Computed values

Calculations on the monoclinic ZnIn₂GeN₄ (210) surface (#7) with r2SCAN+rVV10 yield an ionization potential (semilocal DFT) of 5.64 eV and a semilocal EA of 4.72 eV.
Calculations on the (0001) surface of B6As (R-3m) (atoms: as cut) with r2SCAN+rVV10 (remark: a learned potential puts a cut that couldn't be used 0.38 J/m² lower) yield an ionization potential (semilocal DFT) of 6.83 eV and a semilocal EA of 3.98 eV.
Calculations on the tetragonal Cd₃ZnTe₄ (110) surface (#121) with r2SCAN+D3 yield an ionization potential (semilocal DFT) of 5.48 eV and a semilocal EA of 4.14 eV.
Calculations on the wurtzite-derived Zn₂PN₃ (100) surface (atoms: as cut) with r2SCAN+rVV10 yield an ionization potential (semilocal DFT) of 4.41 eV and a semilocal EA of 1.28 eV.
With r2SCAN+rVV10, we obtain for the monoclinic ScAl₃N₄ (010) surface (#6) an ionization potential (semilocal DFT) of 5.29 eV and a semilocal EA of 1.16 eV.
Calculations on the orthorhombic MgHgF₄ (010) surface (#36) with r2SCAN+rVV10 yield an ionization potential (semilocal DFT) of 8.32 eV and a semilocal EA of 5.81 eV.
With r2SCAN+rVV10, we obtain for the orthorhombic Bi₅Nb₃O₁₅ (100) surface (#30) (atoms: as cut) (remark: from the mean of two faces 0.8 eV apart) an ionization potential (semilocal DFT) of 3.61 eV and a semilocal EA of 1.89 eV.
With r2SCAN, we obtain for the (10-14) surface of dolomite-type SrSn(BO3)2 (R-3) (atoms: as cut) an ionization potential (semilocal DFT) of 7.40 eV and a semilocal EA of 2.75 eV.
With r2SCAN+rVV10, we obtain for the orthorhombic Ga₂MoO₆ (100) surface (#60) an ionization potential (semilocal DFT) of 8.59 eV and a semilocal EA of 6.46 eV.
Calculations on the orthorhombic barium metasilicate (110) surface with r2SCAN yield an ionization potential (semilocal DFT) of 6.92 eV and a semilocal EA of 1.56 eV.
Experiment gives the (10-10) surface of GaN (P63mc) an electron affinity of 4.06 eV ((10-10) face, scanning tunnelling spectroscopy in vacuum). Experiment gives GaN (P63mc) an ionisation energy of 7.5 eV (p-type; sum of electron affinity and band gap). With r2SCAN+rVV10, we obtain for the (101̄0) surface plane of GaN (gallium mononitride) (against: CdTe) an ionization potential (semilocal DFT) of 6.01 eV and a semilocal EA of 3.69 eV.
Calculations on the (010) surface plane of monoclinic Y₂O₂(O₂) (#12) with r2SCAN yield an ionization potential (semilocal DFT) of 4.81 eV and a semilocal EA of 0.44 eV.
Calculations on the rhombohedral Mg₂TeSe (112̄0) surface (#160) (atoms: as cut) with r2SCAN+rVV10 yield an ionization potential (semilocal DFT) of 4.92 eV and a semilocal EA of 2.46 eV.
Calculations on the triclinic K₂SnTe₃ (111) surface (#2) with r2SCAN+rVV10 (remark: about 0.8 eV less on a face of like energy) yield an ionization potential (semilocal DFT) of 4.69 eV and a semilocal EA of 4.07 eV.
Calculations on the (112) surface plane of orthorhombic NiSO₄ (nickel sulphate) (#63) with r2SCAN+U+rVV10 yield an ionization potential (semilocal DFT) of 8.28 eV and a semilocal EA of 4.49 eV.
Calculations on the trigonal SrGe₄O₉ (101̄0) surface (#150) (atoms: as cut) with r2SCAN yield an ionization potential (semilocal DFT) of 7.16 eV and a semilocal EA of 3.10 eV.
Calculations on the kesterite Cu₂BeSnS₄ (102) surface with r2SCAN yield an ionization potential (semilocal DFT) of 5.59 eV and a semilocal EA of 4.60 eV.
With r2SCAN+rVV10, we obtain for the monoclinic AgMo₂SbO₈ (010) surface (#12) an ionization potential (semilocal DFT) of 5.67 eV and a semilocal EA of 4.18 eV.
Calculations on the (001) surface of CuInGeS4 (I-4) with r2SCAN+rVV10 yield an ionization potential (semilocal DFT) of 5.50 eV and a semilocal EA of 4.35 eV.
Measurements on BaTiO3 (P4mm) find an electron affinity of 3.82 eV. Calculations on the tetragonal barium titanium oxide (100) surface (#99) (atoms: as cut, against: Si) with r2SCAN+rVV10 yield an ionization potential (semilocal DFT) of 4.84 eV, a semilocal EA of 2.61 eV, an electron barrier height from silicon without a hybrid functional of 1.96 eV, a VBO relative to Si (non-hybrid DFT, positive for a VBM below that of Si) of -0.46 eV and a lower of the conduction and valence band offsets with silicon at the semilocal level of -0.46 eV.
Calculations on the monoclinic Pb₃TiO₆ (110) surface (#12) with r2SCAN+rVV10 yield an ionization potential (semilocal DFT) of 4.76 eV and a semilocal EA of 3.51 eV.
With r2SCAN, we obtain for the (100) surface of Pb3(PO4)2 (C2/c) an ionization potential (semilocal DFT) of 5.62 eV and a semilocal EA of 1.54 eV.
With r2SCAN+rVV10, we obtain for the orthorhombic MgB₂C₂ (001) surface (#58) an ionization potential (semilocal DFT) of 4.63 eV and a semilocal EA of 3.12 eV.
With r2SCAN+rVV10, we obtain for the orthorhombic Ga(SH)S (010) surface (#29) an ionization potential (semilocal DFT) of 6.54 eV and a semilocal EA of 3.72 eV.